Computed values

Formula	Symmetry	Case	Method	Remark	Result	measured
Li₂BiSbS₂Cl₄	Amm2	-	DD-r²SCANH	-	theoretical smallest direct gap 3.339 eV; median energy of the optical transitions 6.599 eV	-
ZrGa₂F₈	C2/m	lattice fixed to that of TiGa₂F₈	evGW@r²SCAN	-	theoretical band gap 8.50 eV	-
AuCu3Sn4	C2/m	-	LDA	-	density of states within about 0.2 eV of the Fermi level 0.321 states/eV per atom	-
ScGaNb2O8	P-1	+3% biaxial strain in the (010) plane	PBEsol	-	theoretical smallest direct gap 2.977 eV	-
CsCl-type VRu	-	P = 12 GPa	HISS	-	theoretical band gap 0.00 eV	VRu (CsCl type, Pm-3m) at ambient pressure: band gap 0 eV (a metal, no gap)
BaSrCl4	P4/mmm	+2.4% biaxial strain in the (110) plane, other dimensions held	PBE0	-	theoretical smallest direct gap 7.054 eV	-
C₂MgN₂Se₂	P2₁/c	-	r²SCAN+D3(BJ)	-	formation energy -0.12 eV/atom	-
CaNi3Si2	P6/mmm	-	rMS-RPBEl	-	density of states within about 0.2 eV of the Fermi level 0.607 states/eV per atom	-
CoNi₆Sb	P4/mmm	-	AM05	-	magnetic moment 0.52 μB/atom	-
Ga3AlPAs3	P3m1	-	PET-OMat-S (machine-learned potential)	-	formation energy -0.38 eV/atom	-
LiGaC₄N₄	P4̄3m	-	PBEsol	-	density 1.446 g/cm³; mean distance to the nearest neighbour 1.327 Å; lattice constant a 5.921 Å; mean distance from the Ga site to its 4 nearest neighbours 1.947 Å	a = 5.874 Å (powder, quantitative X-ray diffraction)
ordered MgYRh₂Sn₀.₅Si₁.₅	C2/m	-	PBEsol	-	density of states within about 0.4 eV of the Fermi level 0.467 states/eV per atom; energy relative to the Cm order 9.929 meV/atom	-
C₁₈H₁₀F₃NO₆S₄	P1̄	P = 1 GPa	HSE06+D3(BJ)	doubtful: the cell isn't fully relaxed	theoretical band gap 1.80 eV	-
Al5N3PAs	R3m	-	PET-MAD-S 1.6 (machine-learned potential)	-	elastic constant C44 41.48 GPa; Poisson's ratio (Hill average) 0.320; Vickers hardness (empirical estimate) 8.036 GPa; longitudinal speed of sound in a polycrystal 7.762 km/s; transverse speed of sound in a polycrystal 3.996 km/s; elastic Debye temperature 551.6 K	-
ordered ScHf₂.₅Zr₀.₅N₄	I4/mmm	P = 6 GPa	r2SCAN	-	density of states within about 0.4 eV of the Fermi level 0.272 states/eV per atom	-
HfAuAg₄	F4̄3m	-	SG4	-	formation energy 0.03 eV/atom	-